Simulation summary

Co6GeB2 (Immm) | r²SCAN | highest magnetic moment on any atom 1.36 μB | magnetization 0.98 T | abs((N_↑ − N_↓)/(N_↑ + N_↓)) at E_F 41 % | energy gain of the FM state over the most stable alternative spin configuration 14 meV per magnetic atom
Na4RuP4H2 (P4/mnc) | r²SCAN (remark: the magnetic order is undecided) | highest magnetic moment on any atom 0.17 μB | magnetization 0.09 T | abs((N_↑ − N_↓)/(N_↑ + N_↓)) at E_F 33 %
NaCa3IrO6 (sodium calcium iridium oxide) (R-3c) | r²SCAN | highest magnetic moment on any atom 0.79 μB | magnetization 0.00 T
A15 Zr3Sn | r²SCAN | highest magnetic moment on any atom 0.17 μB | magnetization 0.13 T | abs((N_↑ − N_↓)/(N_↑ + N_↓)) at E_F 17 % | energy gain of the FM state over the most stable alternative spin configuration 7 meV per magnetic atom
NaGdIn11Al3F24 (Cmmm) | r²SCAN (remark: the magnetic order is undecided) | highest magnetic moment on any atom 6.83 μB | magnetization 0.11 T
FeGa (R-3m) | r²SCAN | highest magnetic moment on any atom 2.68 μB | magnetization 1.03 T | abs((N_↑ − N_↓)/(N_↑ + N_↓)) at E_F 64 % | energy gain of the FM state over the most stable alternative spin configuration 7 meV per magnetic atom
Ni2Al2O2(AsO3)(AsO4) (P21/m) | r²SCAN+U | highest magnetic moment on any atom 1.70 μB | magnetization 0.00 T | energy gain of the FM state over the most stable alternative spin configuration -2 meV per magnetic atom
Hg2Mn3O8 (C2/m) | r²SCAN+U | highest magnetic moment on any atom 2.68 μB | magnetization 0.00 T | energy gain of the FM state over the most stable alternative spin configuration -1 meV per magnetic atom
Y8As9S7 (Pm) | r²SCAN | highest magnetic moment on any atom 0.33 μB | magnetization 0.00 T | abs((N_↑ − N_↓)/(N_↑ + N_↓)) at E_F 0.00 % | energy gain of the FM state over the most stable alternative spin configuration -7 meV per magnetic atom
CdFe16Ge7O32 (Cm) | r²SCAN+U (remark: the magnetic order is undecided) | highest magnetic moment on any atom 3.74 μB | abs((N_↑ − N_↓)/(N_↑ + N_↓)) at E_F 0.00 % | energy gain of the FM state over the most stable alternative spin configuration -36 meV per magnetic atom
Mg2VB5 (magnesium vanadium boride) (R-3m) | r²SCAN | highest magnetic moment on any atom 0.83 μB | magnetization 0.00 T | abs((N_↑ − N_↓)/(N_↑ + N_↓)) at E_F 0.00 % | energy gain of the FM state over the most stable alternative spin configuration -57 meV per magnetic atom
GdZr7O15F (Cm) | r²SCAN (remark: the magnetic order is undecided) | highest magnetic moment on any atom 6.84 μB | magnetization 0.29 T | energy gain of the FM state over the most stable alternative spin configuration -1 meV per magnetic atom
Fe-Pd-Cu compound Fe2PdCu (P4mm) | r²SCAN | highest magnetic moment on any atom 3.13 μB | magnetization 1.43 T | abs((N_↑ − N_↓)/(N_↑ + N_↓)) at E_F 70 % | energy gain of the FM state over the most stable alternative spin configuration 25 meV per magnetic atom
Sm2Mg2NiCuBi4 (P3m1) | HSE06+D3 (remark: 4f moments left out) | highest magnetic moment on any atom 0.96 μB | magnetization 0.00 T | energy gain of the FM state over the most stable alternative spin configuration -3 meV per magnetic atom
Sc3ZrC3 (I4132) | r²SCAN (remark: the magnetic order is undecided) | highest magnetic moment on any atom 0.06 μB | magnetization 0.11 T | abs((N_↑ − N_↓)/(N_↑ + N_↓)) at E_F 7 %
Ba3FeN3 (barium iron nitride) (P63/m) | r²SCAN | highest magnetic moment on any atom 1.56 μB | magnetization 0.00 T | energy gain of the FM state over the most stable alternative spin configuration -53 meV per magnetic atom
2H-NbSe2 | r²SCAN+rVV10 (remark: the magnetic order is undecided) | highest magnetic moment on any atom 0.54 μB | magnetization 0.15 T | abs((N_↑ − N_↓)/(N_↑ + N_↓)) at E_F 55 % | energy gain of the FM state over the most stable alternative spin configuration 2 meV per magnetic atom
MnSiTe3 (Cc) | r²SCAN | highest magnetic moment on any atom 4.41 μB | magnetization 0.00 T | energy gain of the FM state over the most stable alternative spin configuration -21 meV per magnetic atom
Hf-Ni compound HfNi5 (P6/mmm) | r²SCAN | highest magnetic moment on any atom 0.44 μB | magnetization 0.25 T | abs((N_↑ − N_↓)/(N_↑ + N_↓)) at E_F 52 % | energy gain of the FM state over the most stable alternative spin configuration 15.9 meV per magnetic atom
ZrCrGe (zirconium chromium germanide) (Pnma) | r²SCAN | highest magnetic moment on any atom 2.97 μB | magnetization 0.00 T | abs((N_↑ − N_↓)/(N_↑ + N_↓)) at E_F 0.00 % | energy gain of the FM state over the most stable alternative spin configuration -210 meV per magnetic atom
Ru4Ta5O18 (ruthenium tantalum oxide) (P42/mnm) | r²SCAN (remark: the magnetic order is undecided) | highest magnetic moment on any atom 0.50 μB | magnetization 0.12 T | abs((N_↑ − N_↓)/(N_↑ + N_↓)) at E_F 100 % | energy gain of the FM state over the most stable alternative spin configuration 0.0 meV per magnetic atom
BaFeO2F (P3121) | HSE | highest magnetic moment on any atom 3.85 μB | magnetization 0.00 T | energy gain of the FM state over the most stable alternative spin configuration -248 meV per magnetic atom; vs experiment: BaFeO2F (6H hexagonal perovskite, P63/mmc): ordered moment = 3.32 μB (for Fe, 300 K, neutron powder diffraction)
Th2S3-type Ti2O3 (Pnma) | r²SCAN+U | highest magnetic moment on any atom 0.52 μB | magnetization 0.00 T
Mg4Mo2O9 (magnesium molybdenum oxide) (C2/c) | r²SCAN+U | highest magnetic moment on any atom 0.49 μB | magnetization 0.15 T | energy gain of the FM state over the most stable alternative spin configuration 1 meV per magnetic atom
InRuO4 (P21/c) | r²SCAN | highest magnetic moment on any atom 1.43 μB | magnetization 0.00 T | energy gain of the FM state over the most stable alternative spin configuration -129 meV per magnetic atom
Gd2Si2O7 (C2/m) | r²SCAN | highest magnetic moment on any atom 6.86 μB | magnetization 0.00 T | energy gain of the FM state over the most stable alternative spin configuration -3 meV per magnetic atom
Nd-Ni-Bi compound Nd5NiBi2 (Pbam) | r²SCAN (remark: 4f moments left out; the magnetic order is undecided) | highest magnetic moment on any atom 0.13 μB | magnetization 0.02 T | abs((N_↑ − N_↓)/(N_↑ + N_↓)) at E_F 24 % | energy gain of the FM state over the most stable alternative spin configuration 2 meV per magnetic atom
W-Mn-Ni-Cd compound WMn4Ni8Cd8 (P4/m) | r²SCAN (remark: the magnetic order is undecided) | highest magnetic moment on any atom 3.37 μB | magnetization 0.53 T | abs((N_↑ − N_↓)/(N_↑ + N_↓)) at E_F 12 % | energy gain of the FM state over the most stable alternative spin configuration 3 meV per magnetic atom
MnHf2N4 (manganese hafnium nitride) (P63/mmc) | r²SCAN (remark: the magnetic order is undecided) | highest magnetic moment on any atom 2.72 μB | magnetization 0.44 T | abs((N_↑ − N_↓)/(N_↑ + N_↓)) at E_F 85 % | energy gain of the FM state over the most stable alternative spin configuration 2 meV per magnetic atom
PbTcO3 (lead technetium oxide) (C2221) | r²SCAN | highest magnetic moment on any atom 1.40 μB | magnetization 0.00 T | energy gain of the FM state over the most stable alternative spin configuration -187 meV per magnetic atom
NaScBi (I4/mmm) | r²SCAN+rVV10 | highest magnetic moment on any atom 0.54 μB | magnetization 0.12 T | abs((N_↑ − N_↓)/(N_↑ + N_↓)) at E_F 60 % | energy gain of the FM state over the most stable alternative spin configuration 24 meV per magnetic atom
LaScGe (lanthanum scandium germanide) (P4/nmm) | r²SCAN | highest magnetic moment on any atom 0.51 μB | magnetization 0.26 T | abs((N_↑ − N_↓)/(N_↑ + N_↓)) at E_F 13 % | energy gain of the FM state over the most stable alternative spin configuration 30 meV per magnetic atom